Simulation summary

Formula & Space group & Case & Method & Remark & Result & lab value \\
\hline
monoclinic bismuth triborate (BiB$_3$O$_6$) & C2, no. 5 & - & r2SCAN+rVV10 & - & volume 10.8 Å^3/atom & volume 11.13 Å³/atom (diffraction) \\
orthorhombic Ba$_2$CdAs$_2$ (barium cadmium arsenide) & Cmc2$_1$, no. 36 & - & HSE06 & - & calculated VBM–CBM gap 1.07 eV & - \\
tetragonal TlNiS (thallium nickel sulfide) & I4$_1$/a, no. 88 & - & r2SCAN+rVV10 & the magnetic order is undecided & total magnetic moment per atom 0.32 Bohr magnetons per atom & - \\
cubic cobalt(II,III) oxide (Co$_3$O$_4$) & Fd$\bar{3}$m, no. 227 & - & r2SCAN+U & - & calculated VBM–CBM gap 2.38 eV & - \\
antifluorite magnesium silicide & - & - & r2SCAN & - & shallow-acceptor binding energy (hydrogenic effective-mass model) 15.3 meV; hydrogenic acceptor radius 23.8 angstrom; E$_b$ (hydrogenic donor) 10.1 meV; hydrogenic donor radius 35.9 angstrom; static dielectric constant for point-charge screening 19.7 & - \\
monoclinic sodium tellurite (Na$_2$TeO$_3$) & P2$_1$/c, no. 14 & - & r2SCAN & - & depth of the hole polaron level 1.39 eV; hole self-trapping energy 0.322 eV & - \\
hexagonal BaThCl$_6$ (barium thorium chloride) & P$\bar{6}$, no. 174 & - & HSE06 & - & calculated VBM–CBM gap 5.35 eV & - \\
α-diniobium carbide & Pnma, no. 62 & face: (2 1 1), rich: C & r2SCAN & - & E$_{surf}$ of the energetically preferred (211) termination in the C-rich limit 2.79 J m-2; work function of the most stable (211) termination in the C-rich limit 4.24 eV & - \\
orthorhombic Mg$_5$NbRh$_6$ intermetallic & Cmmm, no. 65 & point defect He$_{\mathrm{i}}$ & r2SCAN & in a cell of 24 atoms & E$_b$ of one added He atom -3.38 eV; relaxation volume of one He interstitial 9.6 Å3 & - \\
tetragonal MgPd$_7$As$_2$ (magnesium palladium arsenide) & I4/mmm, no. 139 & (001) surface plane, slab: large & learned potential, on a structure that it relaxed and DFT didn't & - & H adsorption energy from a machine-learned potential (geometry optimized with that potential, not DFT) -0.44 eV; S adsorption energy from a machine-learned potential (geometry optimized with that potential, not DFT) -1.071 eV; E$_{ads}$(H) − E$_{ads}$(S) from an MLIP (MLIP-relaxed structure, no DFT relaxation) 0.63 eV & - \\
ZnCoFe4O8 & F-43m & - & r2SCAN & - & B$_0$ 182 GPa & - \\
tetragonal indium sulfide & - & - & r2SCAN & - & volume 24.1 Å^3/atom & volume 23.49 Å³/atom (293 K, diffraction) \\
jeppeite (K2Ti6O13) & C2/m & - & HSE06 & - & enthalpy of formation -3.07 eV/atom & - \\
monoclinic ZrNb$_5$C$_6$ (zirconium niobium carbide) & C2/m, no. 12 & - & r2SCAN, harmonic & - & softest optical mode frequency at the Γ point (r2SCAN, negative for an unstable mode) 105 cm^-1; frequency of the top phonon branch at Γ at the r2SCAN level, ignoring LO-TO splitting 664 cm^-1; softest cell-doubling zone-boundary phonon in r2SCAN (imaginary frequencies given as negative) 99 cm^-1; phonon ω$_{min}$ (r2SCAN, negative if imaginary, else 0) 0 cm^-1; maximum phonon frequency (r2SCAN) 664 cm^-1; r²SCAN mean phonon frequency 375 cm^-1 & - \\
L12 Pt$_3$Sn & - & (111) surface plane & r2SCAN+rVV10 & - & γ$_{surf}$ 1.73 J m-2 & - \\
Cu2HgSnSe2S2 & C2 & - & r2SCAN & - & energy cost of the most favourable interchange of two atoms of different species 0.18 eV & - \\